First-principles data

DFT (r2SCAN) gives CeNiAl4 (space group #63) a calculated band gap of 0.00 eV. Experimentally, CeNiAl4 (Cmcm) has a band gap of 0 eV (a metal, no gap). DFT (LDA) predicts that a neutral vacant zinc site (Va(Zn)) (site 6 of 8) in ordered ZnS0.125Se0.5Te0.375 (space group #6) (32-site supercell) has a calculated widest gap near the Fermi level of 0.891 eV and a calculated gap between filled and empty levels of 0.000 eV. hybrid DFT (HSE06) gives Sr4RuFeO8 (space group #65) a density of states within about 0.4 eV of the Fermi level of 0.005 states/eV per atom and a largest spin moment on one atom of 4.111 μB. optPBE-vdW gives W substituting for Tc in TcBr3 (space group Pmmn) (25% W) a density of states within about 0.4 eV of the Fermi level of 0.798 states/eV per atom. DFT (r2SCAN) gives Nb2B3(001) (space group #63) (4.7 Å thick layer) a surface energy of 3.23 J/m². TASK predicts that a neutral vacant aluminum site (Va(Al)) in K3AlO3 (space group #12) (28-site supercell) has a net spin moment of the cell of 3 μB and a largest spin moment on one atom of 0.786 μB. r²SCAN+D3(BJ)-ATM predicts that Rh2Sb(100) (space group #62) (5.7 Å thick layer) has a surface energy of 1.15 J/m². HISS predicts that NbW2Ge2Si4(110) (space group #107) (4.6 Å thick layer) has a calculated band gap of 0.00 eV. DFT-PBEsol predicts that Nb4SiBi2(101) (space group #140) (11.1 Å thick layer) has a surface energy of 1.80 J/m². DFT-PBEsol predicts that KAuCl4(001) (space group #14) (12.0 Å thick layer) has an ionization energy of 6.57 eV. DFT (LDA) gives ordered InSbTe2.5S0.5 (space group #8) a calculated band gap of 0.00 eV. hybrid DFT (HSE06) gives a neutral nickel-on-lanthanum antisite defect (Ni(La)) in La2Ni4AgSi3 (space group #115) (30-site supercell) a density of states within about 0.4 eV of the Fermi level of 0.423 states/eV per atom.